Computed values

r2SCAN+D3(BJ) run on zinc metavanadate (Amm2) finished: theoretical band gap = 1.93 eV [measured: ZnV2O6 (C2/m): band gap 2.09 eV (powder, diffuse reflectance)]
mBEEF run on TaRuN (P4/nmm) finished: V/N = 11.7 Å^3/atom
OFR2 run on Sr2CdO3 (Imm2), +2.4% biaxial strain in the (001) plane, other dimensions held finished: strain energy E_s = 11.96 meV per atom, mean in-plane stress (negative in compression) = 4.832 GPa
r2SCAN+D3(BJ) run on LaYO2H2 (P-4m2), superlattice with 1/1 periodicity finished: relative permittivity ε_r (electronic contribution, averaged over directions) = 4.498, static refractive index n(0) averaged over directions = 2.121, refractive index difference n_e − n_o = 0.002
r2SCAN+D3(BJ) run on HfTa2O4 (I4_1/amd) (remark: doubtful) finished: mean density of states in a window of roughly ±0.4 eV centred on E_F = 0.300 states/eV per atom
HISS run on LuGaSe2 (Pm) finished: theoretical band gap = 0.80 eV
rMS-RPBEl run on Rh3Pt (I4/mmm) finished: mean density of states in a window of roughly ±0.2 eV centred on E_F = 1.380 states/eV per atom, ⟨v_F⟩ = 4.257 10⁵ m/s
DFT-PBEsol run on Hf2RhAu (P4/mmm) finished: frequency of the lowest Γ-point optical mode (negative values denote imaginary frequencies) = 72.60 cm^-1
TPSSh run on Tl2ZrF6 (P-3m1), 5 GPa finished: theoretical band gap = 5.45 eV
HISS+SOC run on PbZn4S3Se2 (C2/m) finished: theoretical band gap = 0.80 eV
r2SCAN+rVV10 run on TiNiSi4 (P4/mmm) finished: mean density of states in a window of roughly ±0.2 eV centred on E_F = 0.351 states/eV per atom, ħω_p (directional average) = 3.966 eV, bare in-plane plasma frequency ω_p,ab = 3.874 eV, bare c-axis plasma frequency ω_p,c = 4.145 eV, mean ρ_0 × λ over crystal directions = 16.43 10⁻¹⁶ Ω m², ab-plane ρ × λ = 17.95 10⁻¹⁶ Ω m²
rev-vdW-DF2 run on Sr2AuSi (Amm2) finished: mean density of states in a window of roughly ±0.2 eV centred on E_F = 0.591 states/eV per atom, ⟨v_F⟩ = 3.552 10⁵ m/s